AlGeS in R-3m by r2SCAN+D4 → volume 22.2 Å³ per atom
CsRbF in P-3m1 by vdW-DF3-opt2 → volume 42.1 Å³ per atom
BaMg2Pt2 in I4/mmm by r2SCAN → volume 22.7 Å³ per atom
InMoN2 in P-6m2 by r2SCAN → volume 12.9 Å³ per atom
CaCu5-type YCu5 by r2SCAN → volume 14.5 Å³ per atom; vs observed: volume 14.76 Å³/atom (diffraction)
Th2Rh2Pb in C2/c by r2SCAN → volume 23.4 Å³ per atom
Th2PtGe2As in Imm2 by r2SCAN+rVV10 → volume 22.0 Å³ per atom
LaNBr in C2/m by r2SCAN+D4 → volume 24.0 Å³ per atom
Ag2SiSe3 in C2/m by r2SCAN+rVV10 → volume 24.1 Å³ per atom
α-thorium dicarbide by r2SCAN → volume 15.7 Å³ per atom; vs observed: volume 14.69 Å³/atom (diffraction)
Pu2Ni3Al in R-3m by r2SCAN → volume 15.8 Å³ per atom
alpha-BaZn2As2 by r2SCAN+rVV10 → volume 22.8 Å³ per atom; vs observed: volume 23.19 Å³/atom (diffraction)
ZnGaAsI in P63/mmc by HSE06+D3 → volume 26.3 Å³ per atom
YBi2O2Cl5 in Cmcm by HSE06+D3 → volume 21.9 Å³ per atom
K2PbBe2F8 in R-3m by r2SCAN → volume 13.3 Å³ per atom; vs observed: volume 13.55 Å³/atom (diffraction)
CaLa3AlSi5 in Amm2 by r2SCAN → volume 23.1 Å³ per atom
ordered Sn0.5Ge0.5S in Cmc21 by rev-vdW-DF2 → volume 23.5 Å³ per atom
SrLa3AlTe3 in Pm-3m by r2SCAN+rVV10 → volume 34.3 Å³ per atom
AgTe3 in P4/mmm by r2SCAN+rVV10 → volume 28.2 Å³ per atom; vs observed: AgTe3 (R3m): volume 28.44 Å³/atom (diffraction)
Be(NH2)2 in I-42d by r2SCAN → volume 7.1 Å³ per atom
SmPdCu4 in R3m by BEEF-vdW → volume 16.1 Å³ per atom
BaNb2O3(PO4)2 in R-3c by r2SCAN → volume 13.8 Å³ per atom
L21 Co2TaSn by PBEsol → volume 14.1 Å³ per atom
Nd3Ag4Si4 in Immm by r2SCAN → volume 20.4 Å³ per atom
InO(NO3) in Pcca by r2SCAN+rVV10 → volume 10.8 Å³ per atom
AlRh7V8O32 in C2/m by r2SCAN → volume 11.8 Å³ per atom
BaCd2I6 in Cmmm by r2SCAN+rVV10 → volume 44.0 Å³ per atom
GaRhCl6 in C2/c by r2SCAN → volume 23.1 Å³ per atom
HfCuGe2 in P4/nmm by r2SCAN → volume 16.1 Å³ per atom
Li2SrO2 in Pnma by r2SCAN → volume 11.0 Å³ per atom
Sr2MnTeO6 in P21/c by r2SCAN+U → volume 13.0 Å³ per atom
Mg3Te2I2 in P-4m2 by r2SCAN+rVV10 → volume 36.6 Å³ per atom